wurtzite AlAs (#186) by DFT-HSE06 => theoretical band gap Eg 2.44 eV [experimental value: AlAs (F-43m): band gap 2.16 eV (298 K)]
HgMgSe₂ (#6), biaxially strained by +1% in the (001) plane by HSE06@PBE => theoretical band gap Eg 1.32 eV
Ta₂SrNaO₆ (#65), biaxially strained by +1% in the (001) plane by DFT (LDA) => theoretical band gap Eg 0.00 eV
Pb₃S₂Se (#139), +1% biaxial strain parallel to (001), zero out-of-plane strain by HSE06@PBE => theoretical band gap Eg 0.62 eV
CuGe₂SnO₅ (#156) by LDA+U => theoretical band gap Eg 0.00 eV
GeSi2O6 (C2) by r2SCAN0 => theoretical band gap Eg 7.68 eV
Nb2Mo2S3Se5 (P3m1) by GFN1-xTB (tight binding) => theoretical band gap Eg 0.00 eV
ZrAl₂SrO₆ (#155), external pressure of 8 GPa by DFT-PBEsol => theoretical band gap Eg 3.62 eV
Al₂ScYO₆ (#164) by mBJ => theoretical band gap Eg 5.42 eV
Ga₂Pd₃Sb₂ (#12) by DFT-PBE => theoretical band gap Eg 0.00 eV
ZrHf₂O₆ (#164) by SCAN => theoretical band gap Eg 4.06 eV
GaAl3N4 (P-43m), +3.6% shear strain between [001] and [110] by GW (G₀W₀@PBEsol) => theoretical band gap Eg 4.63 eV [experimental value: GaAl3N4 (alloy, P63mc): band gap 5.2 eV (film, doped, 295 K, photoluminescence)]
SrPbPI (Pmm2), on the lattice of SrPbAsI by DFT (LDA) => theoretical band gap Eg 0.00 eV
Sn₂S₃Se (#156) by GW (G₀W₀@LDA) => theoretical band gap Eg 1.08 eV
Cd₆SSe₅ (#156) by vdW-DF-cx => theoretical band gap Eg 0.68 eV
Ga₃As₂Sb (#156), using the In₃As₂Sb cell parameters by HSE03 => theoretical band gap Eg 0.00 eV